First-principles data

Crystal	Symmetry	measured	Functional	Result
CsCl-type LaAg	Pm-3m	volume = 26.58 Å³/atom (diffraction)	r²SCAN	cell volume per atom 27.8 Å³/atom
Zr2Ir3Pt3B2	P4mm, #99	-	GGA-PBE	ρ_calc 15.02 g/cc; ⟨d_NN⟩ 2.234 Å; a 3.972 Å; c-axis length 9.571 Å; avg. 1NN shell distance (Zr site) 3.001 Å